Calculated properties

Ca2CdO3 (space group #164) / DD-PBE0 / calculated smallest direct gap: 4.719 eV
VPtSSe3 (space group #156), in the TaPtSSe3 lattice / LDA / magnetic moment: 0.2 μB per atom
FeCo2Ga (space group Fm-3m), at 4.5 GPa / BEEF-vdW / density of states within about 0.2 eV of the Fermi level: 0.266 states/eV per atom / mean Fermi velocity: 6.283 10⁵ m/s / spin polarisation near the Fermi level: 58.39 % / largest spin moment on one atom: 2.759 μB
Cd2GeSiN4 (space group #121), under biaxial strain of +3% in the (001) plane / PBEsol / hole mass (harmonic mean over directions): 1.602 m_e / energy relative to the unstrained cell: 15.77 meV/atom / mean in-plane stress, positive in tension: 6.849 GPa
SrTaNO2 (space group #46), under biaxial strain of -1.5% in the (001) plane / CAM-B3LYP / calculated smallest direct gap: 4.562 eV; vs lab value: unstrained SrTaNO2 (perovskite, I4/mcm): optical gap 2.1 eV (powder, from absorption onset wavelength, diffuse reflectance)
Na2Cd2AsP (space group #115) / rMGGAC / calculated band gap: 1.0 eV
C2H4N2Se2 (space group #14) / r²SCAN+D3(BJ) / density: 2.649 g/cm³ / mean distance to the nearest neighbour: 1.207 Å / lattice constant a: 4.102 Å / lattice constant b: 8.283 Å / lattice constant c: 8.221 Å / β of the conventional cell: 106.1 °
LaHfPO6 (space group #149) / SCAN / electron effective mass: 0.64 electron masses
Cu2ZnGeS2Te2 (space group C2) / HSE06 / lattice constant a: 12.62 Å / lattice constant b: 5.671 Å / lattice constant c: 5.666 Å / density: 5.310 g/cm³ / mean distance to the nearest neighbour: 2.379 Å / β of the conventional cell: 115.6 °
ZnLa2MnO6 (space group #148) / PBEsol / volume: 12 Å³ per atom
Fe5CoPd2Ni2 (space group #123), under biaxial strain of +1% in the (001) plane / HSE06 (remark: doubtful: it relaxed to a cell whose proportions differ from the given one's by over 8%) / calculated band gap: 0.0 eV
Sc6Ru4FeCo (space group P4/mmm) / PBEsol+SOC / magnetic moment: 0.1 μB per atom
C8H4N2O2 (space group P21/c) / rVV10 / volume: 10 Å³ per atom; vs lab value: volume 10.21 Å³/atom (173 K, diffraction)
La2Hf2O7 (space group #12) / r2SCAN / elastic Debye temperature: 256.7 K
CoPt4Ge3 (space group #139) / HSE06 / calculated band gap: 0.0 eV
GdCu2O4 (space group #88) / r2SCAN (remark: doubtful: the cell's symmetry or starting geometry may have kept it from a lower structure) / formation energy: -1.9 eV per atom
MgPt4PdSb (space group P4/mmm) / r2SCAN / volume: 17 Å³ per atom
Hg3SnSe2Te2 (space group #123) / LDA (VWN) / density of states within about 0.2 eV of the Fermi level: 0.434 states/eV per atom
Ca2LaAgSe4 (space group #65) / r2SCAN / volume: 27 Å³ per atom
Mg3Pb4S7 (space group R-3m) / r2SCAN / volume: 23 Å³ per atom
Ga4TeSe2S (space group #156) / SevenNet-l3i5+D3(BJ) (machine-learned potential) (remark: without LO-TO splitting) / highest zone-center phonon: 285 cm⁻¹
BaSrPb4O6 (space group #38), in the BaSrSn4O6 lattice / rSCAN / calculated smallest direct gap: 1.585 eV
MoP2 (space group #12) / SevenNet-l3i5 (machine-learned potential) / shear modulus (Hill average): 60.95 GPa / Young's modulus (Hill average): 163.4 GPa / Poisson's ratio (Hill average): 0.340 / longitudinal speed of sound in a polycrystal: 6.544 km/s / transverse speed of sound in a polycrystal: 3.220 km/s / elastic Debye temperature: 437.8 K
LaPd4Ag (space group #216) / PBEsol (remark: without LO-TO splitting) / highest zone-center phonon: 279 cm⁻¹
KNbO3 (space group P4mm), +5.4% shear strain between [110] and [001] / r2SCAN / energy relative to the unstrained cell: 8.269 meV/atom / shear stress: 4.448 GPa
Cd2YPt (space group Cmcm) / GAM (remark: doubtful: it includes the strain energy of another functional's geometry) / formation energy: -0.4 eV per atom
Ru2RhNi2Pt5 (space group #166) / r²SCAN+rVV10 (remark: doubtful: it includes the strain energy of another functional's geometry) / formation energy: 0.2 eV per atom
TiNiCo2 (space group #123) / mBEEF (remark: doubtful) / volume: 12 Å³ per atom
CoPtNi6Si8 (space group Pm), -3% biaxial strain in the (001) plane / r2SCAN / lattice constant a: 5.504 Å / lattice constant b: 3.266 Å / lattice constant c: 10.62 Å / density: 7.230 g/cm³ / mean distance to the nearest neighbour: 2.263 Å / shortest distance from Ni to its first shell of neighbours: 2.246 Å
Na2InFeO4 (space group #10) / PBEsol / magnetic moment: 0.0 μB per atom
C6H11NO2 (space group #33), P = 4 GPa / r²SCAN+D3(BJ) (remark: doubtful) / hole mass (harmonic mean over directions): 1.722 m_e
Lu3Ru2Al (space group #123), under biaxial strain of -3.6% in the (001) plane / r2SCAN / calculated band gap: 0.0 eV